MgGeS<sub>2</sub> (No. 123) by PET-MAD-S 1.6 (machine-learned potential) => lowest q = 0 optical phonon frequency ν<sub>opt</sub> (minus sign if imaginary) -157.8 cm-1
C16H8N2 (P-1) by PET-OMat-S+D3(BJ) (machine-learned potential) => enthalpy of formation 0.05 eV per atom
L12 Cu<sub>3</sub>Pd, -2% uniaxial strain parallel to [111] by MEAM (force field) => energy relative to the unstrained structure 3.123 meV atom⁻¹, σ (uniaxial, tension positive) -4.113 GPa
iron bismuth fluoride FeBi<sub>2</sub>F<sub>8</sub> (No. 12), under biaxial strain of +1.5% in the (001) plane by r²SCAN0 => calculated band-gap energy 4.26 eV
lithium copper fluoride LiCu<sub>2</sub>F<sub>4</sub> (No. 227), keeping the LiAg<sub>2</sub>F<sub>4</sub> lattice by DFT (r2SCAN) => ⟨d<sub>NN</sub>⟩ 2.162 Å, mean Cu-site bond distance (CN = 6) 2.186 Å
niobium rhodium indium antimonide Nb<sub>2</sub>Rh<sub>2</sub>InSb (No. 122) by PET-OMAD-S (machine-learned potential) (remark: without LO-TO splitting) => ω<sub>max</sub>(Γ) 239 cm-1
intermetallic Cr<sub>2</sub>Pd<sub>3</sub>Pt<sub>5</sub> (No. 6), antiferromagnetic order between adjacent (001) planes by AM05 => electronic DOS in a window of about ±0.2 eV centered on the Fermi energy 1.296 states/eV per atom, largest local spin magnetic moment μ<sub>spin</sub> 2.628 Bohr magnetons
SiO<sub>2</sub> (silicon(IV) oxide) (No. 141) by DFT (PBEsol) => total (electronic + ionic) dielectric constant 8.9 [experiment: SiO2 (amorphous, fused quartz): static permittivity 3.9 (at 1 MHz)]
Zr<sub>2</sub>Sn<sub>3</sub>SSe<sub>9</sub> (No. 156), +3% uniaxial strain parallel to [11-20] by r²SCAN+D3(BJ) => average volume per atom 26.0 Å^3/atom
C6H28N6S6Ge2 (P-1) by DFT (PBEsol) => calculated band-gap energy 2.56 eV
intermetallic Y<sub>2</sub>AuMg (No. 225) by DFT (r2SCAN) => lowest q = 0 optical phonon frequency ν<sub>opt</sub> (minus sign if imaginary) 49.65 cm-1
PdSn4 (Ccce), +1% biaxial strain in the (001) plane by PBEsol+DMFT => calculated band-gap energy 0.00 eV
intermetallic Pb<sub>5</sub>Sn<sub>3</sub> (No. 123) by r²SCAN-L => calculated band-gap energy 0.00 eV
ZrNb2ReS8 (zirconium niobium rhenium sulfide) (P3m1) by rev-vdW-DF2 => average volume per atom 19.6 Å^3/atom
intermetallic Ba<sub>5</sub>Mg<sub>6</sub> (No. 187) by DFT (PBEsol) => average volume per atom 38.1 Å^3/atom
GaInB<sub>2</sub>N<sub>4</sub> (No. 156) by GW (G₀W₀@r²SCAN) => absorption edge at α = 10 μm⁻¹ 4.132 eV, R(589 nm) 18.75 %, index of refraction at 589 nm 2.511, 589 nm extinction coefficient 0.185, index of refraction at 193 nm 2.597, 193 nm extinction coefficient 0.597
Ba4Pt (Pm-3m) by r²SCAN+rVV10 => electronic DOS in a window of about ±0.2 eV centered on the Fermi energy 0.736 states/eV per atom
intermetallic Zr<sub>2</sub>CoNi (No. 38), -1% uniaxial strain parallel to [001] by TPSS => electronic DOS in a window of about ±0.2 eV centered on the Fermi energy 0.852 states/eV per atom, average Fermi velocity 2.991 10⁵ m/s
aluminum selenide AlSe<sub>2</sub> (No. 1) by hybrid DFT (HSE06) => average volume per atom 26.3 Å^3/atom
C<sub>20</sub>H<sub>16</sub>Br<sub>2</sub> (No. 2), under biaxial strain of -1.5% in the (001) plane by HSE06+D3 => calculated minimum vertical band gap 4.348 eV, energy relative to the unstrained structure 0.466 meV atom⁻¹, average in-plane normal stress (+ tensile, − compressive) -0.281 GPa
cesium praseodymium cadmium selenide CsPrCdSe<sub>3</sub> (No. 63), under biaxial strain of -1% in the (001) plane by MACE-MPA-0 (machine-learned potential) => average volume per atom 34.0 Å^3/atom [experiment: unstrained CsPrCdSe3 (Cmcm): volume 32.43 Å³/atom (153 K, diffraction)]
intermetallic Au<sub>5</sub>Cu<sub>4</sub>Bi (No. 156) by LDA+SOC (remark: doubtful: it includes the strain energy of another functional's geometry) => enthalpy of formation 0.11 eV per atom
RbCoSe2 (C2/c) by DFT (r2SCAN) (remark: doubtful: it includes the strain energy of another functional's geometry) => enthalpy of formation -0.72 eV per atom
Zn<sub>4</sub>MgSTe<sub>4</sub> (No. 119), +4.5% uniaxial strain parallel to [110] by DFT (r2SCAN) => calculated band-gap energy 1.70 eV
YLaO<sub>2</sub>Te (No. 107), under biaxial strain of -0.8% in the (001) plane by hybrid DFT (HSE06) => calculated band-gap energy 2.25 eV
LaSeF (P63/mmc), +2% biaxial strain in the (0001) plane by DFT (PBEsol) => out-of-plane strain normal to (0001) -1.660 %
intermetallic TiCuPd (No. 191) by PET-OMAD-S (machine-learned potential) (remark: without LO-TO splitting) => ω<sub>max</sub>(Γ) 295 cm-1
SbGa3S4Te2 (Cm) by M08-HX => calculated band-gap energy 3.47 eV
intermetallic Co<sub>2</sub>Ag<sub>2</sub>Cu (No. 160) by DFT (PBEsol) => calculated band-gap energy 0.00 eV
Ge2Si11C (Imm2), at 12 GPa by DFT (r2SCAN) => average volume per atom 17.1 Å^3/atom
indium lithium strontium phosphide In<sub>2</sub>Li<sub>2</sub>SrP<sub>2</sub> (No. 166) by rSCAN (remark: doubtful: it includes the strain energy of another functional's geometry) => enthalpy of formation -0.60 eV per atom
intermetallic Ti<sub>2</sub>NbCo<sub>6</sub>Ni<sub>3</sub> (No. 160), under biaxial strain of +1% in the (11-20) plane, other dimensions fixed by DFT (PBEsol) => electronic DOS in a window of about ±0.4 eV centered on the Fermi energy 1.162 states/eV per atom, energy relative to the unstrained structure 3.913 meV atom⁻¹, average in-plane normal stress (+ tensile, − compressive) 5.317 GPa